YbPd<sub>2</sub> in No. 227 / PBEsol / volume: 17.6 Å³/atom
Zr<sub>2</sub>TiHfS<sub>8</sub> in No. 164 / r2SCAN+rVV10 / volume: 21.8 Å³/atom
Sr<sub>3</sub>Mg<sub>2</sub>Ag<sub>2</sub>As<sub>4</sub> in No. 164 / PET-OMat-S+D3(BJ) (machine-learned potential) / volume: 24.4 Å³/atom
TiBr2Cl in Amm2 / rev-vdW-DF2 / volume: 26.5 Å³/atom
Ta<sub>2</sub>Nb<sub>2</sub>Ru<sub>5</sub>Co in No. 12 / PET-OMat-S (machine-learned potential) / volume: 15.3 Å³/atom
Hf<sub>2</sub>TaRu in No. 123 / MACE-MPA-0 (machine-learned potential) / volume: 18.6 Å³/atom
VCo<sub>2</sub> in No. 71 / BEEF-vdW / volume: 11.5 Å³/atom
Zr<sub>4</sub>P<sub>3</sub>O in No. 65 / MS-PBEl / volume: 17.0 Å³/atom
Cd<sub>2</sub>HgZnSe<sub>4</sub> in No. 6 / PBEsol / volume: 26.9 Å³/atom
SnAu2SbBi2 in Cm, at 1 GPa / PBEsol / volume: 26.5 Å³/atom
Sn3SeTe2 in I4/mmm / PBEsol / volume: 29.6 Å³/atom
VSCl in No. 12, uniaxial strain ε = -2.4% along [010] / rev-vdW-DF2 / volume: 17.9 Å³/atom
Hf4Zr2CoBi2 in Amm2 / LDA / volume: 20.5 Å³/atom
Pd<sub>5</sub>Ag<sub>2</sub>Te in No. 107, uniaxial strain ε = +1.2% along [001] / HISS / volume: 16.6 Å³/atom
UMn2Ge2 in I4/mmm, +2.4% biaxial strain in the (001) plane / HISS (remark: doubtful) / volume: 20.5 Å³/atom [experiment: unstrained UMn2Ge2 (I4/mmm): volume = 17.12 Å³/atom (diffraction)]
BaCuZn<sub>3</sub> in No. 221 / HSE06 / volume: 22.7 Å³/atom
W<sub>2</sub>Ru<sub>7</sub>Co<sub>3</sub> in No. 6 / PBEsol / volume: 12.9 Å³/atom
Ti<sub>2</sub>VMoC<sub>4</sub> in No. 12 / PBEsol / volume: 9.6 Å³/atom
TaPd<sub>5</sub>Si in No. 123 / PET-OMat-S (machine-learned potential) / volume: 15.5 Å³/atom
PbGe<sub>2</sub>Si<sub>5</sub> in No. 25, at a pressure of 8 GPa / r2SCAN+rVV10 / volume: 21.0 Å³/atom
Fe<sub>6</sub>GeO<sub>8</sub> in No. 225, at a pressure of 6 GPa / N12 / volume: 11.2 Å³/atom
InGa<sub>3</sub>Tl<sub>4</sub>Se<sub>8</sub> in No. 156, +1% isotropic strain within the (0001) plane / MACE-MPA-0+D3(BJ) (machine-learned potential) / volume: 28.6 Å³/atom
WCo<sub>2</sub>Al<sub>3</sub> in No. 123 / mBEEF / volume: 12.4 Å³/atom
CdMn<sub>2</sub>SSe<sub>2</sub> in No. 44 / r2SCAN (remark: not the ground state) / volume: 25.6 Å³/atom
Sc<sub>4</sub>Sn<sub>3</sub>Ge in No. 25, uniaxial strain ε = -3% along [001] / PBEsol / volume: 21.4 Å³/atom
Ba<sub>4</sub>Mg<sub>4</sub>AsP<sub>3</sub>O<sub>2</sub> in No. 38, -1.5% isotropic strain within the (010) plane / PBEsol / volume: 21.5 Å³/atom
WTi<sub>3</sub>O<sub>8</sub> in No. 71 / PBEsol (remark: doubtful) / volume: 10.6 Å³/atom
LaCu<sub>2</sub>O<sub>4</sub> in No. 88 / MACE-MPA-0 (machine-learned potential) / volume: 12.3 Å³/atom
ZrCoGe in No. 62, +0.5% isotropic strain within the (001) plane / MACE-MPA-0 (machine-learned potential) / volume: 15.7 Å³/atom
Hg<sub>3</sub>Ag in No. 25 / HSE06 / volume: 22.1 Å³/atom
Nb<sub>5</sub>Sn<sub>3</sub>C in No. 193 / r2SCAN / volume: 17.7 Å³/atom
HfZrZn2Ga4 in I4/mmm / PET-OMat-S (machine-learned potential) / volume: 16.8 Å³/atom